Computed values

## Cl4Na2Ni [I41/amd, no. 141], spins antiparallel between neighbouring (001) planes
DFT-PBE results
magnetic moment: 0.00 μB/atom

## B2 CoFe [Pm-3m, no. 221]
DFT-PBE results
magnetic moment: 2.23 μB/atom
measured: saturation moment per atom 2.42 μB (magnetization)

## EuFe6In6 [Immm]
PBE+U results
magnetic moment: 0.41 μB/atom

## CrFeLa2O6 [Fm-3m, no. 225]
DFT-PBEsol results
remark: not the ground state
magnetic moment: 0.73 μB/atom

## CuTi [Pm-3m, no. 221], using the CuZr cell parameters
revPBE results
remark: doubtful
magnetic moment: 0.49 μB/atom

## FeNiPt2 [P4/mmm, no. 123]
DFT-r2SCAN results
remark: not the ground state
magnetic moment: 1.29 μB/atom

## Fe3CoTe4 [P-4m2]
rev-vdW-DF2 results
magnetic moment: 0.59 μB/atom

## AsCrPt [P-62m, no. 189]
DFT-r2SCAN results
magnetic moment: 1.09 μB/atom

## AsFeMn [P4/nmm, no. 129]
LAK results
magnetic moment: 0.00 μB/atom

## HfMnO6Sr2 [Fm-3m, no. 225]
PBE+U results
magnetic moment: 0.00 μB/atom

## AuCoSn4 [C2/m, no. 12]
rev-vdW-DF2 results
magnetic moment: 0.09 μB/atom

## KCrO2 [C2/m]
rSCAN results
magnetic moment: 0.00 μB/atom